First-principles data

In the lab, TiSb (P63/mmc) shows a volume of 22.91 Å³/atom (diffraction).
Task: estimate the DFT (LDA) result for NiAs-type TiSb.
Answer: atomic volume 20.9 Å^3/atom